{"compound": "BaMgAsF", "space_group": "P4/nmm, #129", "method": "r2SCAN", "maximum phonon frequency [1/cm]": 348, "maximum ω_LO(Γ) [1/cm]": 331, "⟨ω_ph⟩ [1/cm]": 175, "Debye temp. (from avg. phonon frequency) [K]": 336, "maximum phonon gap [1/cm]": 18, "zero-point vibrational energy [meV/atom]": 32.6}
{"compound": "TmCuB5O10", "space_group": "Ibam, #72", "method": "r2SCAN", "maximum phonon frequency [1/cm]": 1543, "maximum ω_LO(Γ) [1/cm]": 1528, "⟨ω_ph⟩ [1/cm]": 608, "Debye temp. (from avg. phonon frequency) [K]": 1166, "maximum phonon gap [1/cm]": 124, "zero-point vibrational energy [meV/atom]": 113.0}
{"compound": "Mg2TiO4", "space_group": "P4122, #91", "method": "r2SCAN", "maximum phonon frequency [1/cm]": 782, "maximum ω_LO(Γ) [1/cm]": 782, "⟨ω_ph⟩ [1/cm]": 404, "Debye temp. (from avg. phonon frequency) [K]": 774, "maximum phonon gap [1/cm]": 0, "zero-point vibrational energy [meV/atom]": 75.1}
{"compound": "perovskite KCuF3", "space_group": "I4/mcm, #140", "method": "r2SCAN", "maximum phonon frequency [1/cm]": 558, "maximum ω_LO(Γ) [1/cm]": 558, "⟨ω_ph⟩ [1/cm]": 221, "Debye temp. (from avg. phonon frequency) [K]": 425, "maximum phonon gap [1/cm]": 0, "zero-point vibrational energy [meV/atom]": 41.2}
{"compound": "β-RbSiH3", "method": "r2SCAN", "maximum phonon frequency [1/cm]": 1984, "maximum ω_LO(Γ) [1/cm]": 1975, "⟨ω_ph⟩ [1/cm]": 689, "Debye temp. (from avg. phonon frequency) [K]": 1321, "maximum phonon gap [1/cm]": 877, "zero-point vibrational energy [meV/atom]": 128.0}
{"compound": "BaMn2P2", "space_group": "I4/mmm", "method": "r2SCAN", "maximum phonon frequency [1/cm]": 335, "maximum ω_LO(Γ) [1/cm]": 335, "⟨ω_ph⟩ [1/cm]": 188, "Debye temp. (from avg. phonon frequency) [K]": 360, "maximum phonon gap [1/cm]": 54, "zero-point vibrational energy [meV/atom]": 34.9, "measured": "Debye temperature 348 K (ThCr2Si2-type tetragonal, single crystal, calorimetric, low-temperature heat capacity)"}
{"compound": "rutile MoO2", "space_group": "P42/mnm, #136", "method": "r2SCAN+U", "remark": "may be too low, without LO-TO splitting", "maximum phonon frequency [1/cm]": 616}
{"compound": "KOH·4H2O", "space_group": "P21/c, #14", "method": "r2SCAN+rVV10", "maximum phonon frequency [1/cm]": 3682, "maximum ω_LO(Γ) [1/cm]": 3682, "⟨ω_ph⟩ [1/cm]": 1135, "Debye temp. (from avg. phonon frequency) [K]": 2177, "maximum phonon gap [1/cm]": 1152, "zero-point vibrational energy [meV/atom]": 211.1}
{"compound": "Nd2HfS5", "space_group": "Pnma, #62", "method": "r2SCAN", "maximum phonon frequency [1/cm]": 348, "maximum ω_LO(Γ) [1/cm]": 348, "⟨ω_ph⟩ [1/cm]": 196, "Debye temp. (from avg. phonon frequency) [K]": 376, "maximum phonon gap [1/cm]": 0, "zero-point vibrational energy [meV/atom]": 36.5}
{"compound": "MgInSb", "space_group": "Pnma, #62", "method": "r2SCAN+rVV10", "maximum phonon frequency [1/cm]": 248, "⟨ω_ph⟩ [1/cm]": 118, "Debye temp. (from avg. phonon frequency) [K]": 226, "maximum phonon gap [1/cm]": 48, "zero-point vibrational energy [meV/atom]": 21.9, "constant-volume specific heat (Cv, 298 K) [J/g·K]": 0.277}
{"compound": "Bi2O3", "space_group": "P21/c, #14", "method": "r2SCAN", "maximum phonon frequency [1/cm]": 614, "maximum ω_LO(Γ) [1/cm]": 614, "⟨ω_ph⟩ [1/cm]": 257, "Debye temp. (from avg. phonon frequency) [K]": 493, "maximum phonon gap [1/cm]": 0, "zero-point vibrational energy [meV/atom]": 47.8, "measured": "Bi2O3 (α, P21/c): Debye temperature 316 K"}
{"compound": "Al2Si2O7", "space_group": "C2/c, #15", "method": "r2SCAN", "maximum phonon frequency [1/cm]": 1182, "maximum ω_LO(Γ) [1/cm]": 1182, "⟨ω_ph⟩ [1/cm]": 539, "Debye temp. (from avg. phonon frequency) [K]": 1034, "maximum phonon gap [1/cm]": 48, "zero-point vibrational energy [meV/atom]": 100.2}
{"compound": "K2MnS2", "space_group": "Ibam, #72", "method": "r2SCAN+rVV10", "maximum phonon frequency [1/cm]": 329, "maximum ω_LO(Γ) [1/cm]": 329, "⟨ω_ph⟩ [1/cm]": 162, "Debye temp. (from avg. phonon frequency) [K]": 312, "maximum phonon gap [1/cm]": 64, "zero-point vibrational energy [meV/atom]": 30.2}
{"compound": "half-Heusler ScNiSb", "method": "r2SCAN", "maximum phonon frequency [1/cm]": 269, "maximum ω_LO(Γ) [1/cm]": 265, "⟨ω_ph⟩ [1/cm]": 184, "Debye temp. (from avg. phonon frequency) [K]": 353, "maximum phonon gap [1/cm]": 22, "zero-point vibrational energy [meV/atom]": 34.3}
{"compound": "HfFe2Si2", "space_group": "Pbcm, #57", "method": "r2SCAN", "maximum phonon frequency [1/cm]": 498, "⟨ω_ph⟩ [1/cm]": 246, "Debye temp. (from avg. phonon frequency) [K]": 471, "maximum phonon gap [1/cm]": 35, "zero-point vibrational energy [meV/atom]": 45.7, "constant-volume specific heat (Cv, 298 K) [J/g·K]": 0.316}
{"compound": "Sr2NbWN5", "space_group": "Cmc21", "method": "r2SCAN", "maximum phonon frequency [1/cm]": 958, "maximum ω_LO(Γ) [1/cm]": 951, "⟨ω_ph⟩ [1/cm]": 355, "Debye temp. (from avg. phonon frequency) [K]": 680, "maximum phonon gap [1/cm]": 57, "zero-point vibrational energy [meV/atom]": 66.0}
{"compound": "TlAuCl4", "space_group": "C2/c", "method": "r2SCAN+rVV10", "maximum phonon frequency [1/cm]": 363, "maximum ω_LO(Γ) [1/cm]": 358, "⟨ω_ph⟩ [1/cm]": 146, "Debye temp. (from avg. phonon frequency) [K]": 281, "maximum phonon gap [1/cm]": 124, "zero-point vibrational energy [meV/atom]": 27.2}
{"compound": "BaNd2O4", "space_group": "Pnma, #62", "method": "r2SCAN", "maximum phonon frequency [1/cm]": 569, "maximum ω_LO(Γ) [1/cm]": 569, "⟨ω_ph⟩ [1/cm]": 245, "Debye temp. (from avg. phonon frequency) [K]": 470, "maximum phonon gap [1/cm]": 40, "zero-point vibrational energy [meV/atom]": 45.6}
{"compound": "Ca2Cu(PO4)2", "space_group": "C2/m, #12", "method": "r2SCAN", "maximum phonon frequency [1/cm]": 1183, "maximum ω_LO(Γ) [1/cm]": 1172}
{"compound": "melilite-type Y2Be2GeO7", "method": "r2SCAN", "maximum phonon frequency [1/cm]": 1030, "maximum ω_LO(Γ) [1/cm]": 1023, "⟨ω_ph⟩ [1/cm]": 451, "Debye temp. (from avg. phonon frequency) [K]": 865, "maximum phonon gap [1/cm]": 55, "zero-point vibrational energy [meV/atom]": 83.9}
{"compound": "La2OS2", "space_group": "Cmc21, #36", "method": "r2SCAN", "maximum phonon frequency [1/cm]": 460, "maximum ω_LO(Γ) [1/cm]": 450, "⟨ω_ph⟩ [1/cm]": 197, "Debye temp. (from avg. phonon frequency) [K]": 378, "maximum phonon gap [1/cm]": 0, "zero-point vibrational energy [meV/atom]": 36.6}
{"compound": "Sr3Mo2N6", "space_group": "Imm2, #44", "method": "r2SCAN", "maximum phonon frequency [1/cm]": 934, "maximum ω_LO(Γ) [1/cm]": 921, "⟨ω_ph⟩ [1/cm]": 343, "Debye temp. (from avg. phonon frequency) [K]": 657, "maximum phonon gap [1/cm]": 21, "zero-point vibrational energy [meV/atom]": 63.7}
{"compound": "AgSeO4", "space_group": "C2/c", "method": "r2SCAN", "maximum phonon frequency [1/cm]": 878, "maximum ω_LO(Γ) [1/cm]": 876, "⟨ω_ph⟩ [1/cm]": 366, "Debye temp. (from avg. phonon frequency) [K]": 702, "maximum phonon gap [1/cm]": 283, "zero-point vibrational energy [meV/atom]": 68.0}
{"compound": "Y3MnAlS7", "space_group": "P63, #173", "method": "r2SCAN", "maximum phonon frequency [1/cm]": 495, "maximum ω_LO(Γ) [1/cm]": 494, "⟨ω_ph⟩ [1/cm]": 214, "Debye temp. (from avg. phonon frequency) [K]": 411, "maximum phonon gap [1/cm]": 67, "zero-point vibrational energy [meV/atom]": 39.8}
{"compound": "CH3KO4S", "space_group": "P21/c", "method": "r2SCAN+rVV10", "maximum phonon frequency [1/cm]": 3159, "⟨ω_ph⟩ [1/cm]": 857, "Debye temp. (from avg. phonon frequency) [K]": 1644, "maximum phonon gap [1/cm]": 1519, "zero-point vibrational energy [meV/atom]": 159.4, "constant-volume specific heat (Cv, 298 K) [J/g·K]": 0.872}
{"compound": "Ba6Te3Se2S", "space_group": "C2/m, #12", "method": "r2SCAN+rVV10", "maximum phonon frequency [1/cm]": 192, "maximum ω_LO(Γ) [1/cm]": 192, "⟨ω_ph⟩ [1/cm]": 94, "Debye temp. (from avg. phonon frequency) [K]": 181, "maximum phonon gap [1/cm]": 0, "zero-point vibrational energy [meV/atom]": 17.6}
{"compound": "Ba2CrN3", "space_group": "P-1, #2", "method": "r2SCAN", "maximum phonon frequency [1/cm]": 866, "maximum ω_LO(Γ) [1/cm]": 864, "⟨ω_ph⟩ [1/cm]": 317, "Debye temp. (from avg. phonon frequency) [K]": 609, "maximum phonon gap [1/cm]": 143, "zero-point vibrational energy [meV/atom]": 59.0}
{"compound": "LiIO3", "space_group": "P42/n", "method": "r2SCAN", "maximum phonon frequency [1/cm]": 850, "maximum ω_LO(Γ) [1/cm]": 848, "⟨ω_ph⟩ [1/cm]": 364, "Debye temp. (from avg. phonon frequency) [K]": 698, "maximum phonon gap [1/cm]": 208, "zero-point vibrational energy [meV/atom]": 67.7, "measured": "LiIO3 (hexagonal, P63): Debye temperature 311.2 K (298 K, from elastic constants, Hill average of measured adiabatic single-crystal elastic constants)"}
{"compound": "Sr4SnSe5", "space_group": "I4, #79", "method": "r2SCAN+rVV10", "maximum phonon frequency [1/cm]": 201, "maximum ω_LO(Γ) [1/cm]": 201, "⟨ω_ph⟩ [1/cm]": 114, "Debye temp. (from avg. phonon frequency) [K]": 218, "maximum phonon gap [1/cm]": 0, "zero-point vibrational energy [meV/atom]": 21.2}
{"compound": "USb2O6", "space_group": "C2/m, #12", "method": "r2SCAN+rVV10", "maximum phonon frequency [1/cm]": 901, "maximum ω_LO(Γ) [1/cm]": 901, "⟨ω_ph⟩ [1/cm]": 326, "Debye temp. (from avg. phonon frequency) [K]": 625, "maximum phonon gap [1/cm]": 32, "zero-point vibrational energy [meV/atom]": 60.6}
{"compound": "GeO2", "space_group": "I-4m2, #119", "method": "r2SCAN", "maximum phonon frequency [1/cm]": 969, "maximum ω_LO(Γ) [1/cm]": 968, "⟨ω_ph⟩ [1/cm]": 428, "Debye temp. (from avg. phonon frequency) [K]": 821, "maximum phonon gap [1/cm]": 231, "zero-point vibrational energy [meV/atom]": 79.6, "measured": "GeO2 (tetragonal, P42/mnm): Debye temperature 870 K"}
{"compound": "K2SiS3", "space_group": "C2/m, #12", "method": "r2SCAN+rVV10", "maximum phonon frequency [1/cm]": 631, "maximum ω_LO(Γ) [1/cm]": 631, "⟨ω_ph⟩ [1/cm]": 213, "Debye temp. (from avg. phonon frequency) [K]": 408, "maximum phonon gap [1/cm]": 86, "zero-point vibrational energy [meV/atom]": 39.6}